DFT results

Sc2AlP3 [P-6m2, hexagonal], pressurized to 5 GPa
functional: PET-OMAD-S (machine-learned potential)
atomic volume: 17.0 Å³/atom

ordered Nb0.25Ta0.75 [P4/mmm, tetragonal]
functional: DFT (PBEsol)
mean density of states in a window of roughly ±0.2 eV centred on EF: 1.369 states/eV per atom
⟨vF⟩: 5.196 10⁵ m/s

LaMnO3 [Pnma], -1.6% biaxial strain in the (001) plane
functional: SevenNet-l3i5 (machine-learned potential)
atomic volume: 12.5 Å³/atom
expt.: unstrained LaMnO3 (Pnma): volume = 12.24 Å³/atom (298 K, diffraction)

Ru2Ni2CuAl5 [P2/m, monoclinic], +2.4% uniaxial strain parallel to [001]
functional: PET-OMat-S (machine-learned potential)
atomic volume: 13.0 Å³/atom

ordered Zr0.25Ti0.75Si [Pm, monoclinic]
functional: DFT (PBEsol)
mean density of states in a window of roughly ±0.2 eV centred on EF: 0.302 states/eV per atom

Mo3Sb2 [R-3m, rhombohedral], pressurized to 6 GPa
functional: DFT (r2SCAN)
ΔV/V0: -4.037 %

B2PN, 2D sheet
functional: WC
electron affinity: 3.23 eV

AlB7P8 [Imm2], at 1 GPa
functional: PBE+D3(BJ)
mean density of states in a window of roughly ±0.4 eV centred on EF: 0.060 states/eV per atom

Be3ZnS2Se2 [P3m1, trigonal]
functional: MACE-MPA-0 (machine-learned potential)
lowest zone-center optical phonon frequency (negative if imaginary): 66.22 cm^-1

SiGeO2S2 [Cmmm]
functional: MACE-MPA-0 (machine-learned potential)
E_f: -0.98 eV per atom

SnGeSi4O12 [C2, monoclinic], (001)-plane biaxial strain: -2%
functional: DFT (PBE)
computed direct band gap: 3.726 eV

Ru9Rh [P-6m2], -1% biaxial strain in the (0001) plane
functional: DFT (PBEsol)
mean density of states in a window of roughly ±0.2 eV centred on EF: 0.808 states/eV per atom
strain energy: 6.258 meV atom⁻¹
avg. in-plane stress (+ = tension): -7.621 GPa

ordered Si2.75Ge0.25N4 [P1, triclinic], -1% uniaxial strain parallel to [001]
functional: GFN1-xTB (tight binding)
atomic volume: 11.5 Å³/atom

paraelectric SrBi2Ta2O9 [I4/mmm, tetragonal]
functional: DFT (PBEsol)
average electron effective mass: 0.41 m_e

Ta3Nb3Si4 [Amm2], +0.8% biaxial strain in the (001) plane
functional: DFT (PBE)
maximum distance from Ta to its first-shell neighbors: 2.707 angstrom
strain perpendicular to the (001) plane: -0.578 %

zincblende CdS [F-43m, cubic]
functional: PBE0
computed direct band gap: 2.518 eV
expt.: band gap = 2.4 eV (sphalerite)

ordered Mg0.5Cd0.5S0.5Se0.5 [Pmm2, orthorhombic], -0.5% uniaxial strain parallel to [010]
functional: CHGNet 0.3.0 (machine-learned potential)
strain energy: 0.056 meV atom⁻¹
σ (uniaxial, tension positive): -0.128 GPa

Ba2Al4AsP3 [P21], -0.5% uniaxial strain along [100]
functional: DFT (PBE)
atomic volume: 25.1 Å³/atom

Zn6S2Se3Te [Cm]
functional: PBE+D3(BJ)
average electron effective mass: 0.12 m_e

Ga4Al4NP7 [Cm]
functional: PET-OMAD-S (machine-learned potential)
E_f: -0.45 eV per atom

Ta2NbP3 [P-62m, hexagonal]
functional: DFT (r2SCAN)
E_f: -0.47 eV per atom

Ga2SeS [R3m], +2.25% shear strain between [1-100] and [0001]
functional: PBE0@PBE
computed direct band gap: 2.506 eV

NiAs-type VP [P63/mmc]
functional: MS2
computed band gap: 0.00 eV

LiBeP [P4/nmm]
functional: DFT (PBE)
E_f: -0.60 eV per atom

Fe5Co3Ni2 [Cmmm, orthorhombic]
functional: DFT (r2SCAN)
remark: doubtful: it includes the strain energy of another functional's geometry
E_f: -0.03 eV per atom

LiO4I [I41/a, tetragonal]
functional: PBE0@PBE
computed direct band gap: 5.059 eV

Pb2ZnReO6 [Fm-3m, cubic]
functional: DFT (PBEsol)
net magnetization: 0.00 μB per atom

GeSi2O6 [C222, orthorhombic]
functional: DFT (PBEsol)
average electron effective mass: 0.58 m_e

ScInO3 [R3c, rhombohedral]
functional: SevenNet-l3i5 (machine-learned potential)
remark: without LO-TO splitting
ω_max(Γ): 595 cm^-1

ordered Cd0.5Zn0.5Te [P3m1, trigonal]
functional: DFT (PBEsol)
theoretical density: 5.798 g cm⁻³
avg. NN distance rNN: 2.679 angstrom
a-axis lattice constant: 4.421 angstrom
c: 7.325 angstrom
average nearest-neighbor distance at the 4-coordinate Te site: 2.723 angstrom

AlTaO4 [P21]
functional: DFT (PBEsol)
average nearest-neighbor distance at the 7-coordinate Al site: 2.065 angstrom

LiLaSb2 [P4/nmm, tetragonal]
functional: DFT (PBEsol)
a-axis lattice constant: 4.341 angstrom
c: 10.87 angstrom
theoretical density: 6.314 g cm⁻³
avg. NN distance rNN: 2.976 angstrom
minimum first-shell coordination distance d_min of La: 3.262 angstrom
maximum distance from La to its first-shell neighbors: 3.582 angstrom